Computed values

When YSc4N5 in No. 87 (+2% biaxial strain in the (110) plane) is calculated with r²SCAN, the energy relative to the unstrained cell is 12.79 meV/atom and the mean in-plane stress, positive in tension is 8.143 GPa.
We ran GGA-PBEsol on ordered Hf0.5Ti0.5Si in No. 11 (+2% biaxial strain in the (100) plane) and found that its density of states within about 0.2 eV of the Fermi level is 0.292 states/eV per atom, its energy relative to the unstrained cell is 12.42 meV/atom and its mean in-plane stress, positive in tension is 5.987 GPa.
We ran GFN1-xTB (tight binding) on ordered Ga0.5Al0.5P in No. 160 (-0.75% biaxial strain in the (11-20) plane) and found that its energy relative to the unstrained cell is 1.073 meV/atom and its mean in-plane stress, positive in tension is -1.069 GPa.
When cubic CaTiO3 in No. 221 is calculated with PW91, the bulk modulus is 177 GPa. As measured, CaTiO3 (Pnma) has a bulk modulus of 175 GPa (ultrasonic interferometry).